Simulation summary

With r²SCAN+rVV10, we obtain for Bi$_2$InSbS$_6$ (space group R3m) an average electron effective mass of 0.24 mₑ. Calculations on CuBiAsCl (space group R3m) with PBE+D3(BJ) yield an atomic volume of 27 A^3/atom. With GGA-PBEsol, we obtain for B2 AuZn (space group Pm-3m) (remark: without LO-TO splitting) a highest Γ-point phonon frequency of 144 cm-1. With GGA-PBE, we obtain for ordered BaTi$_{0.5}$Zr$_{0.5}$O$_3$ (space group P4/mmm) an E$_{form}$ of -3.2 eV atom⁻¹. With GGA-PBEsol, we obtain for RbZn$_4$As$_3$ (space group P4/mmm) (-0.8% [110] uniaxial strain) an average lateral strain of 0.306 %. Calculations on ScZn$_2$ (space group I4/mmm) with GGA-PBEsol yield an atomic volume of 16 A^3/atom. Calculations on stannite Cu$_2$HgGeS$_4$ (space group I-42m) with GGA-PBEsol yield a crystallographic density D$_x$ of 5.625 g/cm^3, an average nearest-neighbour interatomic distance of 2.300 Å, a cell parameter a of 5.463 Å, a lattice parameter c of 10.46 Å and an average Ge-site bond length (4 nearest neighbors) of 2.261 Å. Experiment gives it a density of 5.5339 g/cm³ (tetragonal, low-temperature modification, X-ray density) and a = 5.49 Å. With GGA-PBE, we obtain for Au (space group Im-3m) a density of states within about 0.2 eV of the Fermi energy of 0.292 states/eV per atom, a mean magnitude of the group velocity on the Fermi surface of 13.73 10⁵ m/s, a second-order elastic constant C$_{11}$ of 130.0 GPa, a second-order elastic constant C$_{12}$ of 139.4 GPa and a second-order elastic constant C$_{44}$ of 53.81 GPa. Calculations on Mo2SSe2Te (space group P3m1) with PET-OMAD-S+D3(BJ) (machine-learned potential) yield a lowest optical-branch frequency at the BZ center (negative for an imaginary mode) of 33.16 cm-1. Calculations on cubic perovskite lanthanum titanium trioxide (4 GPa) with MACE-MPA-0 (machine-learned potential) (remark: without LO-TO splitting) yield a highest Γ-point phonon frequency of 605 cm-1. In experiments on LaTiO3 (Pnma) at ambient pressure, the highest zone-centre phonon is 655 cm⁻¹ (300 K, polarized micro-Raman). With GGA-PBEsol, we obtain for Y$_2$Se$_2$HI (space group Pmm2) (ε$_{biax}$ = -3% in the (010) plane) a largest I–ligand distance in the first coordination shell of 2.946 Å and a strain perpendicular to the (010) plane of 0.967 %. With HSE, we obtain for MnSb$_2$F$_{12}$ (space group P-1) a net spin moment of 0.3 μ_B/atom. With SevenNet-l3i5 (machine-learned potential), we obtain for ordered Na$_{0.5}$Li$_{0.5}$TaO$_3$ (space group R3) a bulk modulus of 104 GPa. Calculations on CsPt$_2$Se$_3$ (space group R-3m) (6 GPa) with GGA-PBE yield an atomic volume of 25 A^3/atom. With AM05, we obtain for PbCdSe$_2$ (space group Cm) (at the lattice parameters of PbCdS$_2$) a theoretical smallest valence-to-conduction band gap at the same k-point of 1.009 eV. With PET-OMAD-S (machine-learned potential), we obtain for Bi$_3$Sb (space group R3m) (ε$_{biax}$ = +1.5% in the (0001) plane) an atomic volume of 34 A^3/atom.